First-principles data

Within r2SCAN, LiMn2Sb2 (space group P-3m1) is found to have a max. atomic moment of 4.07 Bohr magnetons, a magnetic polarization J of 0.00 T, an abs(P(E_F)) of 0.0 % and a ferromagnetic stabilization energy relative to the lowest competing magnetic order of -56 meV per magnetic atom. MgIn3 (space group P63/mmc) was studied in PBE, where its formation energy from the elements equals -0.03 eV atom⁻¹. UAs2 (space group Pnma) was studied in r2SCAN, where its V/N equals 22.2 Å³/atom. In the lab, UAs2 (P4/nmm) shows a volume of 21.15 Å³/atom (diffraction). Within r2SCAN, NaCa4Ge3 (space group I4/mcm) is found to have a V/N of 27.1 Å³/atom. Pb2TiTcO6 (space group Pnc2) was studied in r2SCAN, where its V/N equals 12.6 Å³/atom. Fe5O7F (space group Cm) was studied in r²SCAN+U, where its theoretical density equals 4.67 g/cm^3 and its energy above the lowest-energy combination of other phases equals 91 meV/atom. Within PBE, U2H2Te (space group I4/mmm) is found to have a calculated electronic band gap of 0.00 eV. Within r2SCAN, Li3Ni3MnO8 (space group C2/m) is found to have a V/N of 8.9 Å³/atom. K2ThI6 (space group P-31m) was studied in r²SCAN+rVV10, where its theoretical density equals 4.13 g/cm^3, its energy above the lowest-energy combination of other phases equals 38 meV/atom and its energy of cohesion equals 3.40 eV atom⁻¹. Li3In (space group P63/mmc) was studied in PBE, where its V/N equals 18.9 Å³/atom. GeTa2O6 (space group Pmn21) was studied in r2SCAN, where its V/N equals 12.6 Å³/atom. Within r2SCAN, Mn3Ni8BeAl4 (space group P4/mmm) is found to have a theoretical density of 6.73 g/cm^3, an energy above the lowest-energy combination of other phases of 44 meV/atom, an energy of cohesion of 4.54 eV atom⁻¹ and a density of states at the Fermi level of 0.55 per eV per atom. Within r²SCAN+rVV10, InSeCl (space group R3m) is found to have a V/N of 26.6 Å³/atom. CuAuI4 (space group P42/m) was studied in r²SCAN with spin-orbit coupling, where its r2SCAN spin splitting at the valence band maximum equals 0.000 meV, its α_R (VBM, r2SCAN) equals 0.00 eV Å, its CB-edge spin splitting Δ_c from r2SCAN equals 0.000 meV, its Rashba parameter at the conduction band minimum (r2SCAN) equals 0.00 eV Å and its valence-band-edge valley splitting calculated with r²SCAN equals 0.000 meV. Dy2SeS2 (space group P-3m1) was studied in r2SCAN (remark: 4f moments left out), where its magnetic moment per atom equals 0.00 Bohr magnetons per atom. Within PBEsol, K2PH2 (space group Cm) is found to have a V/N of 22.4 Å³/atom. Cs2GdCl5 (space group Cmcm) was studied in r²SCAN+rVV10, where its V/N equals 36.7 Å³/atom. Within HSE06, 1T-ZrS2 (space group P-3m1) is found to have a calculated minimum vertical gap between the valence and conduction bands of 2.45 eV. Within r2SCAN, Rh3PdHg4Tl2 (space group I4/mcm) is found to have a bulk modulus of 100 GPa. SbSF (space group Cmc21) was studied in r2SCAN, where its formation energy from the elements equals -1.22 eV atom⁻¹. Hf3(BO3)4 (space group I432) was studied in DD-r²SCANH with spin-orbit coupling, where its E_g^dir − E_g (DD-r2SCANH) equals 0.00 eV. NaLaSe2 (space group Fd-3m) was studied in PBE, where its formation energy from the elements equals -1.75 eV atom⁻¹. Cs2Te (space group Fm-3m) was studied in r2SCAN, where its energy above the lowest-energy combination of other phases equals -167 meV/atom. Within r²SCAN+rVV10, Li5NS (space group I41md) is found to have a calculated electronic band gap of 2.63 eV.